Computed values

HSE06 predicts that ErOF (R-3m) has a maximum spin magnetic moment on a single atom of 2.968 μ_B. HISS predicts that RbFeSe2 (I-4m2) (remark: not the ground state; doubtful: the cell isn't fully relaxed) has a maximum spin magnetic moment on a single atom of 4.063 μ_B. In experiments on RbFeSe2 (C2/c), the ordered moment is 2.66 μB (powder, for Fe, neutron diffraction). HSE03 predicts that AgCuFe2O4 (P-6m2, hexagonal) (remark: doubtful: the run may have ended in a false, metastable or unconverged electronic or spin state) has a maximum spin magnetic moment on a single atom of 0.977 μ_B. LDA gives RuNO2F6 (Cmmm, orthorhombic) (at 6 GPa) (remark: doubtful: differences from other cells or methods may come from unequal k-meshes, smearings or other settings) a maximum spin magnetic moment on a single atom of 1.896 μ_B. TASK gives Ba2LaRuO6 (P-1, triclinic) ((100) plane strained biaxially by -0.5%) (remark: not the ground state) a maximum spin magnetic moment on a single atom of 2.172 μ_B. Measurements on unstrained Ba2LaRuO6 (P-1) find an ordered moment of 1.96 μB (powder, for Ru, neutron diffraction). AM05 predicts that manganese gallate (I-4, tetragonal) has a maximum spin magnetic moment on a single atom of 3.957 μ_B. As measured, MnGa2O4 (spinel, Fd-3m) has an ordered moment of 3.6 μB (for Mn, Mn2+ on tetrahedral A sites, neutron diffraction). PBEsol+SOC gives TaV2MoO6 (R3, rhombohedral) (remark: doubtful) a maximum spin magnetic moment on a single atom of 2.007 μ_B and a highest atom-resolved orbital moment m_L in absolute value of 0.047 μ_B. r²SCAN+D3(BJ) gives MgCdVO4 (Cm) a maximum spin magnetic moment on a single atom of 0.847 μ_B. r²SCAN+SOC predicts that double perovskite Ba2HoSbO6 (remark: not the ground state) has a maximum spin magnetic moment on a single atom of 3.811 μ_B and a highest atom-resolved orbital moment m_L in absolute value of 2.685 μ_B. HSE06 gives CsGdO2 (P63/mmc, hexagonal) a maximum spin magnetic moment on a single atom of 6.948 μ_B. PBEsol+U gives cubic double perovskite Sr2MnWO6 a maximum spin magnetic moment on a single atom of 4.112 μ_B. As measured, Sr2MnWO6 (P21/c) has an ordered moment of 4.54 μB (for Mn, 2.4 K, neutron powder diffraction). PBEsol gives Cs2NaFeCl6 double perovskite (Fm-3m) (+1.5% shear strain between [001] and [110]) a maximum spin magnetic moment on a single atom of 3.900 μ_B, a total energy per atom referenced to zero strain of 0.217 meV/atom and a shearing stress (τ) of 0.171 GPa. Experimentally, unstrained Cs2NaFeCl6 (Fm-3m) has an ordered moment of 3.4 μB (for Fe, 1.5 K, neutron powder diffraction). r²SCAN+rVV10 predicts that 1T-manganese dioxide (P-3m1, trigonal) has a maximum spin magnetic moment on a single atom of 2.713 μ_B. Measurements on MnO2 (rutile, P42/mnm) find an ordered moment of 2.34 μB (for Mn, neutron scattering). r²SCAN+rVV10 predicts that elpasolite Cs2KCuF6 ((111) plane strained biaxially by -2.4%) has a maximum spin magnetic moment on a single atom of 1.232 μ_B, a total energy per atom referenced to zero strain of 4.500 meV/atom and a direction-averaged in-plane stress σ_ip (positive for tension) of -1.756 GPa. HSE06 gives RuAlCl6 (R-3m, rhombohedral) (under uniaxial strain of -2% in the [0001] direction) (remark: not the ground state) a maximum spin magnetic moment on a single atom of 0.862 μ_B. HSE06 gives AuCrO2 (R-3m, rhombohedral) (remark: not the ground state) a maximum spin magnetic moment on a single atom of 2.645 μ_B. r2SCAN gives KLa2FeO6 (R-3, rhombohedral) a maximum spin magnetic moment on a single atom of 2.427 μ_B. TASK gives MnIn2S2Se2 (P1, triclinic) a maximum spin magnetic moment on a single atom of 4.456 μ_B. HISS predicts that Sr2CrWO6 double perovskite (I4/m, tetragonal) has a maximum spin magnetic moment on a single atom of 2.549 μ_B. LDA gives NaMnSb (P4/nmm, tetragonal) (under uniaxial strain of -1.5% in the [100] direction) a maximum spin magnetic moment on a single atom of 4.482 μ_B. Experiment gives unstrained NaMnSb (PbFCl type, P4/nmm) an ordered moment of 4.08 μB (for Mn, extrapolated to 0 K). PBEsol+SOC gives NiPtF6 (R-3) (-1.5% biaxial strain in the (10-10) plane) a maximum spin magnetic moment on a single atom of 1.618 μ_B and a highest atom-resolved orbital moment m_L in absolute value of 0.123 μ_B. HSE06 gives NbVF6 (I4/mmm) (+4.5% biaxial strain in the (001) plane, other dimensions held) a maximum spin magnetic moment on a single atom of 2.464 μ_B, a total energy per atom referenced to zero strain of 41.15 meV/atom and a direction-averaged in-plane stress σ_ip (positive for tension) of 7.636 GPa. AM05 predicts that Ba2OsBiO6 (R-3) (at 3 GPa) (remark: not the ground state) has a maximum spin magnetic moment on a single atom of 1.966 μ_B. r2SCAN gives CsErS2 (R-3m, rhombohedral) ((0001) plane strained biaxially by +2.4%) a maximum spin magnetic moment on a single atom of 2.787 μ_B. TASK predicts that hexagonal gadolinium(III) oxide (-3.6% biaxial strain parallel to (10-10), zero out-of-plane strain) has a maximum spin magnetic moment on a single atom of 6.739 μ_B. AM05+U+SOC gives H4NiO2Br2 (C2/m, monoclinic) a maximum spin magnetic moment on a single atom of 1.663 μ_B and a highest atom-resolved orbital moment m_L in absolute value of 0.177 μ_B. LDA gives CdMnTe2 (Pmm2) (remark: not the ground state) a maximum spin magnetic moment on a single atom of 4.536 μ_B. MS-B86bl gives TiV2MoO6 (R3, rhombohedral) (+2.4% biaxial strain parallel to (11-20), zero out-of-plane strain) a maximum spin magnetic moment on a single atom of 2.089 μ_B. HSE06 gives MnBeZn2O4 (I-42m, tetragonal) (-2.4% axial strain along [110] at fixed cross-section) a maximum spin magnetic moment on a single atom of 4.227 μ_B, a total energy per atom referenced to zero strain of 4.849 meV/atom and a uniaxial stress σ (positive in tension) of -6.109 GPa. HSE06 predicts that Sr2IrRuFe2Si4 (C222, orthorhombic) (remark: doubtful) has a maximum spin magnetic moment on a single atom of 2.471 μ_B. HSE06 gives NbCo5 (F-43m, cubic) (at 6 GPa) a maximum spin magnetic moment on a single atom of 2.003 μ_B. LDA+U predicts that ZnNi5V4O16 (C2/m) has a maximum spin magnetic moment on a single atom of 1.687 μ_B.